Compound & Case & Theory & Resistivity from phonons at 300 K (in the basal plane) [μΩ cm] & Resistivity from phonons at 300 K (along c) [μΩ cm] & Electron-phonon coupling constant λ & Electrons' mean free path at 300 K [nm] & expt. \\
\hline
beta-LiAl & +3% uniaxial strain along [111], other dimensions held & r²SCAN & 36.27 & 28.04 & 0.235 & 16.75 & unstrained LiAl (Fd-3m): resistivity = 21 μΩ cm (295 K) \\